DFT results

Formula & Symmetry & Case & Theory & Remark & Result & expt. \\
\hline
F$_{6}$FeIn & P$\bar{1}$, No. 2 & -1% uniaxial strain along [11-20] & r2SCAN+rVV10 & - & maximum site-projected spin moment 4.185 μ_B; energy relative to the unstrained structure 0.165 meV per atom; uniaxial stress σ (positive in tension) -0.394 GPa & - \\
Fr2Tl2I3Br & Pm & - & LC-ωPBE & - & calculated energy band gap 8.3 eV & - \\
HfTiWCu & Imm2 & - & AM05 & - & density of states within about 0.4 eV of the Fermi energy 0.755 states/eV per atom & - \\
Fe3MoAl2 & P3m1 & - & HSE06 & - & energy of mixing ΔE$_{mix}$ (reference states: Fe$_{2}$Al and Mo$_{2}$Al, both in space group P$\bar{3}$m1) 135.0 meV per atom; Voigt-Reuss-Hill Poisson ratio ν$_{VRH}$ 0.342; longitudinal wave velocity of the polycrystalline aggregate 5.676 km s⁻¹; aggregate shear-wave velocity V$_{S}$ 2.785 km s⁻¹; elastic Debye temperature θ$_{D}$ 389.4 K & - \\
YSc2Al3N6 & P3m1 & - & HSE06 & - & calculated direct band gap 2.192 eV & - \\
AlAuS$_{2}$ & Pccm, No. 49 & - & LDA & doubtful: it relaxed to a cell whose proportions differ from the given one's by over 8%; without LO-TO splitting & highest phonon wavenumber at q = 0 (without LO–TO splitting) 519 cm-1 & - \\
PdPt$_{2}$Sc & P4/mmm, No. 123 & - & HSE06 & - & density of states within about 0.4 eV of the Fermi energy 0.556 states/eV per atom & - \\
AuI$_{4}$Rb$_{5}$ & I4/mmm, No. 139 & +1% biaxial strain in the (001) plane & AM05 & - & atomic volume 51 Å3/atom & - \\
GeSeSnTe & R3m, No. 160 & at 1 GPa & r2SCAN & without LO-TO splitting & highest phonon wavenumber at q = 0 (without LO–TO splitting) 178 cm-1 & - \\
CsK4H5 & C2/m & -1% biaxial strain in the (001) plane & PBEsol & - & lowest Γ-point phonon frequency excluding acoustic modes (imaginary reported as negative) 46.72 cm-1; average high-frequency dielectric constant 2.990; static refractive index n(0) averaged over directions 1.729 & - \\
Cu$_{8}$NiRh & P2/m, No. 10 & - & PBEsol & - & bulk modulus B 186 GPa & - \\
Al$_{3}$Ni$_{2}$Pd & P4/mmm, No. 123 & - & SevenNet-l3i5 (machine-learned potential) & - & E$_{f}$ -0.7 eV per atom & - \\
AuCuRb$_{2}$Se$_{2}$ & C2/m, No. 12 & - & PET-OMAD-S (machine-learned potential) & - & E$_{f}$ -0.7 eV per atom & - \\
InLi$_{6}$Sn & P$\bar{6}$m2, No. 187 & - & HSE12s & - & density of states within about 0.2 eV of the Fermi energy 0.364 states/eV per atom & - \\
Li$_{2}$O & Fm$\bar{3}$m, No. 225 & - & DD-r2SCANH & - & calculated energy band gap 8.6 eV & band gap 8.0 eV (single crystal) \\
MoNbPdZr & F$\bar{4}$3m, No. 216 & - & PBEsol & - & E$_{f}$ -0.2 eV per atom & - \\
Al$_{3}$CuNi$_{2}$ & Cmmm, No. 65 & at 5 GPa & PBEsol & - & lowest Γ-point phonon frequency excluding acoustic modes (imaginary reported as negative) 85.13 cm-1 & - \\
CoGe$_{2}$ & I4/mcm, No. 140 & - & mBEEF & - & density of states within about 0.2 eV of the Fermi energy 0.400 states/eV per atom & - \\
In2GaAlP4 & Cm & -2.4% biaxial strain in the (100) plane & M06 & - & calculated energy band gap 2.3 eV & unstrained Al0.25Ga0.25In0.5P (alloy, F-43m): band gap 2.25 eV (disordered alloy, at direct-indirect crossover composition) \\
D022 TaPd3 & I4/mmm & +3.6% uniaxial strain along [100] & EAM (force field) & - & energy relative to the unstrained structure -5.932 meV per atom; uniaxial stress σ (positive in tension) -3.100 GPa & - \\
Au$_{2}$GaLaTi & I$\bar{4}$m2, No. 119 & - & HISS & - & calculated energy band gap 0.0 eV & - \\
AgGaMn$_{2}$Te$_{4}$ & I$\bar{4}$2m, No. 121 & on the lattice of AgMn2InTe4 & LDA & - & maximum site-projected spin moment 4.037 μ_B & - \\
AgAl$_{2}$AuS$_{4}$ & I$\bar{4}$, No. 82 & - & HSE06 & - & atomic volume 21 Å3/atom & - \\
CdTe & - & - & SCAN+rVV10 & - & calculated direct band gap 0.973 eV & band gap 1.44 eV (298 K) \\
MnSe & R$\bar{3}$m, No. 166 & - & LDA & - & maximum site-projected spin moment 3.996 μ_B & - \\
AsCu$_{3}$O$_{2}$Se$_{2}$ & C2, No. 5 & - & MACE-MPA-0 (machine-learned potential) & doubtful: the cell is unstable against strain in DFT & bulk modulus B 56 GPa & - \\
AgInSn & R$\bar{3}$m, No. 166 & - & PBEsol & without LO-TO splitting & highest phonon wavenumber at q = 0 (without LO–TO splitting) 145 cm-1 & - \\
hcp Ca & - & - & LDA & - & atomic volume 38 Å3/atom & Ca (Fm-3m): volume 43.63 Å³/atom (299 K, diffraction) \\
CuPtW & P4/nmm, No. 129 & -2% biaxial strain in the (110) plane & MACE-MPA-0 (machine-learned potential) & without LO-TO splitting & highest phonon wavenumber at q = 0 (without LO–TO splitting) 221 cm-1 & - \\
MgO$_{3}$V & Cmcm, No. 63 & - & HSE06 & - & first-shell V bond distance (max.) 1.633 Å & - \\
Fr$_{2}$S$_{3}$ & Cmc2$_{1}$, No. 36 & - & r2SCAN & - & calculated density 4.852 g cm⁻³; average nearest-neighbour interatomic distance 2.667 Å; cell parameter a 7.817 Å; unit-cell edge length b 11.43 Å; lattice constant c 8.311 Å; average distance between each S atom and its closest neighbour 2.089 Å & - \\
Ni3Pd3In2Sn4 & Imm2 & - & HSE06 & - & calculated energy band gap 0.0 eV & - \\